Calculated properties

scheelite-type SrWO4, under biaxial strain of -4.5% in the (001) plane, other dimensions fixed by r2SCAN meta-GGA => average nearest-neighbor distance ⟨dNN⟩ 1.901 Å, shortest center-to-vertex distance in the W coordination polyhedron 1.786 Å, maximum distance from W to its first-shell neighbors 1.786 Å
CoNi3Si2 [P21/m], +3.6% isotropic strain within the (001) plane by r2SCAN meta-GGA => theoretical E_gap 0.00 eV
Ir2Al9 [P21/c], -3.6% uniaxial strain along [001] by DFT (PBE) => unit-cell edge length a 6.438 Å, cell length b 6.522 Å, c lattice constant 8.449 Å, theoretical density 5.894 g/cm³, average nearest-neighbor distance ⟨dNN⟩ 2.525 Å, shortest center-to-vertex distance in the Ir coordination polyhedron 2.453 Å [experiment: Ir2Al9 (P21/c): a = 6.378 Å (X-ray diffraction, on the paper's own axes)]
Mg2TiGeO6 [R3], +1.6% strain applied along the [0001] axis by DFT-LDA => conduction-band effective mass 1.26 m₀
In4TeSe2S [R3m] by r2SCAN meta-GGA => hole effective mass (harmonic mean over directions) 0.174 m₀
VO2 [Imma], ferromagnetic order by DFT (PBEsol) => V/N 15.6 Å3/atom [experiment: VO2 (P21/c): volume = 9.79 Å³/atom (diffraction)]
ZrGe5N8 [R-3m] by PET-OMat-S+D3(BJ) (machine-learned potential) => elastic stiffness coefficient c44 130.9 GPa
NbPO5 [P4/nmm] by DFT (PBEsol) => hole effective mass (harmonic mean over directions) 2.132 m₀
NbW2MoS8 [P3m1], -1.5% isotropic strain within the (0001) plane by r2SCAN+D3(BJ) => V/N 17.8 Å3/atom
BaHfO2S [P4/mmm] by GW (G₀W₀@PBEsol) => theoretical smallest valence-to-conduction band gap at the same k-point 3.552 eV
ScPb2TaO6 [Pmm2] by LAK => theoretical smallest valence-to-conduction band gap at the same k-point 3.424 eV
ZrHfO4 [P-4m2], -1% isotropic strain within the (001) plane by DFT (PBE) (remark: without LO-TO splitting) => top zone-centre optical mode 657 1/cm